DFT results

According to Stillinger-Weber (force field), wurtzite ZnS (P63mc) has a volume of 19.7 Å³/atom. Experimentally, it has a volume of 19.81 Å³/atom (diffraction).